magnesium tetraphosphide [P21/c, No. 14] by GW (G0W0@r2SCAN) → calculated band gap 1.32 eV
Ba4Ti3SnO12 [P63mc, No. 186] by r2SCAN+rVV10 → formation energy -3.25 eV per atom
lutetium orthoborate [C2/m, No. 12] by HSE06 hybrid DFT → calculated band gap 6.03 eV
SrTiN2 [P4/nmm, No. 129] by HSE06 hybrid DFT → magnetic moment 0.00 μB per atom
Th2B3C2 [Cmmm, No. 65] by r2SCAN meta-GGA → phonon-limited resistivity at 300 K 20.6 μΩ cm
rock-salt lanthanum mononitride [Fm-3m, No. 225] by r2SCAN+rVV10 → volume 18.5 Å³ per atom; vs measured: volume = 18.62 Å³/atom (diffraction)
CeCo2Be2B4 [Immm, No. 71] by GGA-PBE → volume 9.7 Å³ per atom
AlPS4 [I-4] by r2SCAN+rVV10 → formation energy -0.69 eV per atom